First-principles data

Ga2Ru3Mo3 (R3m) was studied in PET-MAD-S 1.6 (machine-learned potential), where its mean atomic volume equals 14 Å³/atom.
Within SevenNet-0 (machine-learned potential), Au5Mn (Pmmn) is found to have a mean atomic volume of 17 Å³/atom.
Within PET-OMat-S (machine-learned potential), NiMnSrSi2 (C2) is found to have a mean atomic volume of 17 Å³/atom.
ZnBa3N2O (P4/mmm) was studied in r2SCAN, where its mean atomic volume equals 22 Å³/atom.
InSH (Pm) (-1% uniaxial strain along [001]) was studied in rev-vdW-DF2, where its mean atomic volume equals 23 Å³/atom.
Within PBEsol, rock salt AlN is found to have a mean atomic volume of 8 Å³/atom. Measurements on AlN (P63mc) find a volume of 10.43 Å³/atom (diffraction).
Within vdW-DF3-opt2, SnMgO2 (I4mm) is found to have a mean atomic volume of 17 Å³/atom.
Sn4AuNi2 (R-3m) was studied in PBEsol, where its mean atomic volume equals 19 Å³/atom.
TiZr2S6 (P-31m) (P-31m order with 33% unlike pairs) was studied in r2SCAN+rVV10, where its mean atomic volume equals 22 Å³/atom.
In12NiCo (I4/mmm) (-1.5% biaxial strain in the (110) plane) was studied in PBEsol, where its mean atomic volume equals 22 Å³/atom.
Within PBEsol, ordered Hg0.4Zn0.6Se (R3m) is found to have a mean atomic volume of 25 Å³/atom.
As4Se5 (P21/m) was studied in PET-OMat-S+D3(BJ) (machine-learned potential), where its mean atomic volume equals 27 Å³/atom.